Computed values

| Compound | Symmetry | System | Functional | Remark | Result | observed |
|---|---|---|---|---|---|---|
| AlIn5As6 | P3m1 | -2.25% uniaxial strain along [1-100] | PET-MAD-S 1.6+D3(BJ) (machine-learned potential) | - | softest optical mode frequency at q = 0 (negative if unstable) 28.42 1/cm | - |
| Mo2Si | I4/mcm | - | PBEsol+DMFT | - | highest long-lived on-site d-electron moment in the paramagnetic (PM) phase 0.093 Bohr magnetons; max. d-shell μ_inst 1.763 Bohr magnetons; quasi-particle mass in units of the bare band mass 1.117 | - |
| Zn3Hg2SSe4 | R3m | +2.4% biaxial strain in the (11-20) plane | DFT-PBEsol | - | computed electronic band gap 0.00 eV | - |
| Na2KH3 | Immm | - | DFT-PBEsol | - | volume per atom 17.0 Å^3/atom | - |
| KNa2PO3S | Cm | -0.5% biaxial strain in the (001) plane | DFT (r2SCAN) | - | unit cell dimension a 7.634 Å; unit-cell edge length b 7.863 Å; unit cell dimension c 5.488 Å; calculated density 2.499 g/cc; mean distance to the closest neighbouring atom 1.946 Å; minimum distance from O to its nearest neighbors 1.534 Å | - |
| BiAuBa2 | Fm-3m | - | PBEsol+D3(BJ) | - | softest optical mode frequency at q = 0 (negative if unstable) 42.09 1/cm | - |
| HfPt2Ga | P63/mmc | - | DFT-PBEsol | - | bulk elastic modulus 203 GPa | - |
| Mg2Cd2S3Se | Pmm2 | - | AM05 | - | computed direct gap E_g,dir 1.805 eV | - |
| BaSc2HfO6 | R3 | - | DFT (r2SCAN) | - | volume per atom 13.4 Å^3/atom | - |
| AlTiAu2 | Fm-3m | on the lattice of Zr2TiAl | DFT (LDA) | - | density of states N(E) averaged over approximately E_F ± 0.2 eV 0.693 states/eV per atom; average v_F 3.617 10⁵ m/s | - |
| Al2Rh3Y | P6/mmm | - | optB88-vdW | - | volume per atom 17.1 Å^3/atom | - |
| W7Mo2 | P-3m1 | on the lattice of Ti2W7 | LAK | - | density of states N(E) averaged over approximately E_F ± 0.2 eV 0.348 states/eV per atom | - |
| Cu3Ru2 | I4/mmm | - | rev-vdW-DF2 | - | density of states N(E) averaged over approximately E_F ± 0.2 eV 1.101 states/eV per atom | - |
| Sn2Si7C | R3m | -1.5% biaxial strain in the (0001) plane | DFT (r2SCAN) | - | density of states N(E) averaged over approximately E_F ± 0.2 eV 0.104 states/eV per atom; strain energy 5.714 meV per atom; half-trace of the in-plane stress tensor (compression negative) -2.897 GPa | - |
| zinc-blende ZnO | - | -1.6% biaxial strain in the (110) plane | Tersoff (force field) | - | volume per atom 11.7 Å^3/atom | unstrained ZnO (P63mc): volume 11.90 Å³/atom (298 K, diffraction) |
| HfMgO3 | R3c | - | hybrid DFT (HSE06) | - | volume per atom 11.4 Å^3/atom | - |
| LiNaKP | R3m | - | HSEsol | - | computed direct gap E_g,dir 0.706 eV | - |
| Zn4SeS3Cl4 | P1 | - | hybrid DFT (HSE06) | - | computed electronic band gap 3.24 eV | - |
| InB4As2P3 | R3m | - | MACE-MPA-0 (machine-learned potential) | doubtful: it relaxed to a cell whose proportions differ from the given one's by over 8% | softest optical mode frequency at q = 0 (negative if unstable) 43.92 1/cm | - |
| VHfCN | P4/nmm | - | DFT-PBEsol | - | elastic stiffness coefficient c33 415.6 GPa; elastic stiffness coefficient c44 135.3 GPa; ν (Hill average) 0.239; longitudinal wave velocity of the polycrystalline aggregate 6.982 km/s; shear sound speed (polycrystalline) 4.089 km/s; θ_D from elastic constants 618.9 K | - |
| Mg2Zn5S7 | R3m | - | DFT (r2SCAN) | - | directionally averaged hole effective mass (harmonic mean) 0.563 m₀ | - |
| MoPt4 | I4/m | -0.5% biaxial strain in the (001) plane | BLYP | - | density of states N(E) averaged over approximately E_F ± 0.2 eV 0.906 states/eV per atom | - |
| MoWFe8 | Cmmm | - | PET-OMat-S (machine-learned potential) | - | bulk elastic modulus 186 GPa | - |
| Nb5TaNa2O16 | P1 | - | HSE06+BSE | - | binding energy E_bind of the lowest momentum-direct exciton 0.692 eV; lowest optically allowed excitonic transition energy 3.934 eV; BSE refractive index at 589 nm 2.335 | - |